Computed values

wurtzite ZnS was studied in SG4, where its volume per atom equals 19 A^3/atom. As measured, it has a volume of 19.81 Å³/atom (diffraction).
ZrZn5 in P2/m, #10 was studied in r2SCAN+D3(BJ)-ATM, where its computed energy band gap equals 0.0 eV.
Within PET-MAD-S 1.6 (machine-learned potential), TiZn5 in Cmmm, #65 is found to have a bulk elastic modulus of 90 GPa.
Within MACE-MPA-0+D3(BJ) (machine-learned potential), Hf2SnGeO8 in I-4m2, #119 is found to have a volume per atom of 13 A^3/atom.
In5N2PAs2 in Imm2, #44 was studied in r2SCAN, where its E_f equals -0.1 eV atom⁻¹.
Within SOGGA, Ca2SbBr in P4/mmm, #123 is found to have a stiffness matrix element C44 of 15.52 GPa, a Voigt-Reuss-Hill Poisson ratio ν_VRH of 0.249, a longitudinal sound speed in the polycrystalline material of 4.061 km s⁻¹, a transverse sound velocity v_t of the polycrystalline aggregate of 2.349 km s⁻¹ and a Debye temperature derived from elastic moduli of 251.4 K.
Within CAM-B3LYP, NaCa2TaO5 in Immm, #71 is found to have a min. optical phonon freq. at Γ (imag. as negative) of -117.4 1/cm.
LiInS2 in P-3m1, #164 was studied in PBEsol, where its min. optical phonon freq. at Γ (imag. as negative) equals 130.4 1/cm, its average ε_∞ equals 6.976, its average lattice thermal conductivity at 300 K equals 2.086 W/mK, its κ_L perpendicular to c at 300 K equals 2.429 W/mK, its κ_ph ∥ c at 300 K equals 1.397 W/mK and its average κ_L at 300 K (isotopically pure) equals 2.090 W/mK. In experiments on LiInS2 (Pna21), the thermal conductivity is 0.076 W/(cm K) and the thermal conductivity is 7.6 W/(m K) (along c, 300 K).
Within LDA, HfNbCr4 in F-43m, #216 (-1.5% isotropic strain within the (110) plane) is found to have a density of electronic states g(E) within roughly 0.2 eV on either side of the Fermi level of 0.676 states/eV per atom.
Pb3Sb2S4Te2 in R-3m, #166 was studied in r2SCAN+rVV10 (remark: without LO-TO splitting), where its ω_max(Γ) equals 241 1/cm.
Within PBEsol, C40 CrSi2 (-1% isotropic strain within the (0001) plane) is found to have a min. optical phonon freq. at Γ (imag. as negative) of 207.5 1/cm, an average lattice thermal conductivity at 300 K of 28.64 W/mK, a κ_L perpendicular to c at 300 K of 27.06 W/mK, a κ_ph ∥ c at 300 K of 31.82 W/mK and an average κ_L at 300 K (isotopically pure) of 30.54 W/mK. Experiment gives unstrained CrSi2 (P6222) a thermal conductivity of 10.6 W/(m K) (293 K), a thermal conductivity of 10.5 W/(m K) (single crystal, in the basal plane, 300 K, less the electrons' part) and a thermal conductivity of 14.5 W/(m K) (single crystal, along c, 300 K, less the electrons' part).
Within r2SCAN+rVV10, ordered Cd0.5Hg0.5Te in Pmm2, #25 is found to have a volume per atom of 35 A^3/atom.
Within AM05, ZrTiVN3 in Imm2 is found to have a density of electronic states g(E) within roughly 0.2 eV on either side of the Fermi level of 0.548 states/eV per atom.
Ba5Sb2OTe in P4/mmm, #123 was studied in HSE06, where its min. optical phonon freq. at Γ (imag. as negative) equals -38.67 1/cm.
Within HSE12s, VNi in P2_1/m, #11 (uniaxially strained by +1.6% along [010], zero transverse strain) is found to have a computed energy band gap of 0.0 eV.
Cs5HBr2F2 in C2/m, #12 was studied in r2SCAN-L, where its volume per atom equals 35 A^3/atom.